DFT results

- wurtzite CdSe (P6₃mc): WC calculated E_gap 0.46 eV; vs measured: band gap 1.7 eV (300 K)
- TiZrHf₂O₈ (Cmm2), +2.4% (001) biaxial strain: HSE06 calculated E_gap 4.26 eV
- SiC (P4₂/mnm): HSE06 calculated E_gap 2.97 eV; vs measured: SiC (hexagonal, c = 1.5117 nm, P63mc): band gap 2.86 eV (300 K)
- 4H-SnS₂, +4.5% (0001) biaxial strain: rev-vdW-DF2 calculated E_gap 0.48 eV; vs measured: unstrained SnS2 (4-layer polytype, P63mc): band gap 2.22 eV (optical absorption)